LaPS4 (I-4); DFT-PBEsol; mean electron mass 0.45 electron masses
Y2InCu3O6 (No. 12); DFT-PBEsol; volume 14.7 Å³ per atom
MAX-phase Nb2CGa; DFT-PBEsol; resistivity from phonons at 300 K (in the basal plane) 16.87 μΩ cm; resistivity from phonons at 300 K (along c) 42.04 μΩ cm; electron-phonon coupling constant λ 0.381; electrons' mean free path at 300 K 6.761 nm
SrZnPF (No. 129); DFT-PBE; volume 18.6 Å³ per atom [experiment: volume = 18.31 Å³/atom (diffraction)]
zincblende cadmium(II) sulfide (No. 216); DFT (LDA); volume 24.1 Å³ per atom [experiment: volume = 24.81 Å³/atom (diffraction)]
YGaN2 (No. 122); DFT (LDA); lowest optical phonon at the zone centre (negative if imaginary) 172.2 cm⁻¹
cadmium(II) sulfate (CdSO4) (No. 82); DFT-PBEsol; volume 17.8 Å³ per atom [experiment: CdSO4 (Pmn21): volume = 12.12 Å³/atom (diffraction)]
cubic CsSrCl3 (Pm-3m); DFT-PBEsol; energy of formation -2.33 eV per atom
Al2AsSb (P-4m2); GW (G₀W₀@PBEsol); theoretical band gap 1.25 eV
HfTaNb2N4 (No. 99); DFT-PBEsol; energy of formation -1.32 eV per atom
rock-salt ZrN (Fm-3m), -3% biaxial strain in the (001) plane; CHGNet 0.3.0 (machine-learned potential); lowest optical phonon at the zone centre (negative if imaginary) 217.4 cm⁻¹
ZrS (P4/nmm); GFN1-xTB (tight binding); theoretical band gap 0.00 eV [experiment: ZrS (NaCl type, Fm-3m): band gap = 0 eV (a metal, no gap)]